First-principles data

Hf4SnGeSi2O16 (P-4m2), -0.75% biaxial strain in the (001) plane / DFT (PBE) / atomic volume: 11.7 Å³/atom
Ga2AlN3 (P3m1), P3m1 order with 33% unlike pairs / PET-OMat-S+D3(BJ) (machine-learned potential) / atomic volume: 11.1 Å³/atom
TaGeSi (Fdd2), +1.5% uniaxial strain along [100] / DFT (PBEsol) / atomic volume: 15.3 Å³/atom
Li4NCl (R-3m), -3% biaxial strain in the (0001) plane / PET-OMAD-S (machine-learned potential) / atomic volume: 11.8 Å³/atom
NiCuSn8 (C222) / DFT (PBEsol) / atomic volume: 22.7 Å³/atom
Te2MoO9 (P4/mmm), at 2.5 GPa / MACE-MPA-0 (machine-learned potential) / atomic volume: 13.8 Å³/atom
NdNiPdAl3 (P6_3/mmc) / DFT (PBEsol) / atomic volume: 16.9 Å³/atom
Cd2SSe (P3m1), -0.5% biaxial strain in the (0001) plane / Stillinger-Weber (force field) / atomic volume: 26.0 Å³/atom
Ge3Si (P3m1) / optB88-vdW / atomic volume: 23.2 Å³/atom
NbMn2Al (Fm-3m) / PET-OMat-S (machine-learned potential) / atomic volume: 13.6 Å³/atom
TiVSi4 (Amm2), -1.5% uniaxial strain along [001] / DFT (PBE) / atomic volume: 13.7 Å³/atom
GeSnO4 (Cmmm) / PET-OMat-S+D3(BJ) (machine-learned potential) / atomic volume: 11.0 Å³/atom
SnHfO4 (Cmmm) / DFT (PBE) / atomic volume: 12.7 Å³/atom
CaSnF4 (P4/nmm) / PET-MAD-S 1.6+D3(BJ) (machine-learned potential) / atomic volume: 14.5 Å³/atom
Sr2PbTi3O9 (P4/mmm), +1% biaxial strain in the (001) plane / r2SCAN meta-GGA / atomic volume: 12.2 Å³/atom
cubic tin(II) telluride / DFT (PBE) / atomic volume: 33.2 Å³/atom; vs lab value: volume 31.55 Å³/atom (diffraction)
Fe3Pt2Pd3 (P-4m2) / EAM (force field) / atomic volume: 13.4 Å³/atom
BST50 (BaSrTi2O6) (Pm), at 2 GPa / PBEsol+U (remark: doubtful) / atomic volume: 12.3 Å³/atom
W3Mo5 (C2), -2.4% biaxial strain in the (001) plane / r2SCAN meta-GGA / atomic volume: 15.4 Å³/atom
NbMo2Si6 (C222) / MACE-MPA-0 (machine-learned potential) / atomic volume: 13.8 Å³/atom
Cd2Mn3O8 (C2/m) / PBE+U / atomic volume: 11.9 Å³/atom; vs lab value: volume 11.22 Å³/atom (diffraction)
germanium(IV) nitride (Ge3N4) (P31c), -2% biaxial strain in the (10-10) plane / PET-OMAD-S (machine-learned potential) / atomic volume: 12.1 Å³/atom
CaZrRh2In10 (Pmmm) / PET-MAD-S 1.6 (machine-learned potential) / atomic volume: 22.3 Å³/atom
Ta2Si3C5 (I-4m2), -0.8% biaxial strain in the (001) plane / DFT (PBEsol) / atomic volume: 11.8 Å³/atom